crystal & space group & system & functional & remark & cell volume per atom [A^3/atom] & measured \\
\hline
Co$_{7}$Rh & P$\bar{6}$m2, #187 & +1.2% (11$\bar{2}$0) biaxial strain & PBEsol & - & 11.1 & - \\
ZnTa$_{3}$ & Pm$\bar{3}$n, #223 & - & HSE06 & - & 17.0 & - \\
Cu$_{4}$RuTa & F$\bar{4}$3m, #216 & - & MS-B86bl & - & 12.5 & - \\
1T-NbSe$_{2}$ & - & under uniaxial strain of -2.4% in the [1$\bar{1}$00] direction & rVV10 & - & 22.3 & unstrained NbSe2 (P-6m2): volume 21.56 Å³/atom (diffraction) \\
In$_{7}$P$_{4}$As$_{3}$ & R3m, #160 & R3m site ordering, fraction of unlike pairs = 14% & SevenNet-l3i5 (machine-learned potential) & - & 27.8 & - \\
TiZr$_{2}$TaN$_{2}$ & Amm2, #38 & - & SCAN & - & 14.4 & - \\
Pt$_{2}$RuTiSi$_{5}$ & P3m1, #156 & under uniaxial strain of +1.5% in the [0001] direction & MACE-MPA-0 (machine-learned potential) & - & 16.3 & - \\
pyrochlore SnPbO$_{3}$ & - & under 6 GPa pressure & PBEsol & - & 14.3 & SnPbO3 (Fd-3m) at ambient pressure: volume 15.39 Å³/atom (diffraction) \\
CaTe & Pm-3m & at 1.5 GPa & r2SCAN50 & - & 29.0 & CaTe (Fm-3m) at ambient pressure: volume 31.93 Å³/atom (diffraction) \\
AsF3 & P63 & at 4 GPa & rev-vdW-DF2 & - & 13.5 & - \\
CuRhLu$_{2}$Ge$_{4}$ & Amm2, #38 & - & PBEsol & - & 17.8 & - \\
GaAl4As2Sb3 & I-4m2 & -1.5% biaxial strain in the (001) plane & HSE06 & - & 26.2 & - \\
Cu$_{2}$ErAs$_{2}$ & P$\bar{3}$m1, #164 & - & PBEsol & - & 17.9 & - \\
Sn$_{3}$Te & I$\bar{4}$, #82 & - & r2SCAN & doubtful: this method may have relaxed the cell to another structure than the given one & 33.5 & - \\
AgPS$_{2}$ & P4mm, #99 & - & GAM & - & 20.4 & - \\
Cu$_{2}$PtMn & P4/mmm, #123 & under 10 GPa pressure & SevenNet-0 (machine-learned potential) & - & 12.3 & - \\
CsCN & Pmmn, #59 & - & LDA & - & 27.9 & - \\
Co$_{2}$Ag$_{2}$TeO$_{6}$ & C2/m, #12 & - & r2SCAN & - & 13.8 & - \\
Co$_{6}$Hf$_{3}$B$_{3}$Si$_{2}$Ge & Fmm2, #42 & -0.75% (001) biaxial strain & HSE06 & - & 11.5 & - \\
C$_{4}$H$_{12}$F$_{4}$O$_{2}$Se$_{2}$Sn$_{2}$ & P$\bar{1}$, #2 & - & HSE06+D3 & - & 12.3 & - \\
SnAu$_{3}$ & Pmmn, #59 & - & HSE06 & - & 19.1 & - \\
SnGe$_{2}$C$_{3}$Si$_{2}$ & P1, #1 & +2.4% (001) biaxial strain & PET-OMat-S (machine-learned potential) & - & 15.0 & - \\
MoVSe$_{4}$ & Cm, #8 & - & rVV10 & - & 20.8 & - \\
beta-HgS & F$\bar{4}$3m, #216 & under uniaxial strain of +3.6% in the [110] direction & AM05 & - & 26.5 & unstrained HgS (F-43m): volume 25.05 Å³/atom (diffraction) \\
Mo2NiPt & Pmm2 & at 2 GPa & PBEsol & - & 13.8 & - \\
PbZn2SeTe2 & P3m1 & at 2 GPa & PET-OMAD-S (machine-learned potential) & - & 29.2 & - \\
Ag2GeS3 & Cmc21 & +1.6% biaxial strain in the (100) plane & HSE06 & - & 22.9 & unstrained Ag2GeS3 (Cmc21): volume 22.06 Å³/atom (diffraction) \\
FeCuCaGe$_{2}$ & I$\bar{4}$m2, #119 & - & PET-OMat-S (machine-learned potential) & not the ground state & 17.5 & - \\
C2F6Se & P21/m & at 4.5 GPa & r2SCAN+D3(BJ) & doubtful: two programs disagree under rev-vdW-DF2 & 11.5 & - \\
Bi$_{2}$LaO$_{4}$Cl & P4/mmm, #123 & +1% (001) biaxial strain & PBEsol & - & 17.6 & - \\
Ir$_{7}$Ti & Fm$\bar{3}$m, #225 & - & LDA & - & 13.8 & - \\
Ni$_{2}$CoRu & Imm2, #44 & under uniaxial strain of -0.75% in the [001] direction & PBEsol & - & 11.2 & - \\